TiVGeSi3 (space group C2, no. 5); PBEsol; unit-cell parameter a 4.709 Å; b-axis lattice constant 8.140 Å; cell length c 4.845 Å; density ρ 5.232 g/cm³; ⟨d_NN⟩ 2.508 Å; mean bond length at the V site for 10-fold coordination 2.640 Å
anti-CdI2-type Ta2C, Mo substituting for Ta, 1 in 18; PBEsol; unit-cell parameter a 3.093 Å; cell length c 4.911 Å; average of the 3 shortest interatomic distances from the doping site 2.142 Å; atomic volume change ΔΩ/Ω_0 -0.501 %
AgAuF4 (silver gold fluoride) (space group I4/mcm, no. 140); PBEsol; unit-cell parameter a 5.705 Å; cell length c 10.69 Å; density ρ 7.272 g/cm³; ⟨d_NN⟩ 2.038 Å; mean bond length at the Ag site for 8-fold coordination 2.481 Å [observed: a = 5.791, c = 10.817 Å (synchrotron powder XRD)]
KMnP (potassium manganese phosphide) (space group P4/nmm, no. 129); PBE (remark: not the ground state); unit-cell parameter a 3.797 Å; cell length c 10.67 Å; density ρ 2.698 g/cm³; ⟨d_NN⟩ 2.616 Å; minimum distance between any two atoms 2.285 Å [observed: a = 4.275, c = 7.668 Å (diffraction)]
NbMo2CN2 (space group P-6m2); PBEsol; unit-cell parameter a 2.895 Å; cell length c 8.449 Å
TlGaTe2 (space group I4/mcm), Ge substituting for Ga, 1 in 8; r²SCAN; unit-cell parameter a 8.584 Å; cell length c 6.902 Å; average of the 4 shortest interatomic distances from the doping site 2.724 Å; atomic volume change ΔΩ/Ω_0 0.060 %
NbS2, sheet; PBE; unit-cell parameter a 3.343 Å; thickness between the outermost atoms 3.124 Å
orthorhombic Co2P; PBEsol; unit-cell parameter a 5.411 Å; b-axis lattice constant 3.469 Å; cell length c 6.532 Å; density ρ 8.064 g/cm³; ⟨d_NN⟩ 2.164 Å; minimum distance between any two atoms 2.127 Å [observed: a = 5.67 Å (oP12, on the paper's own axes), density 7.55 g/cm³ (X-ray)]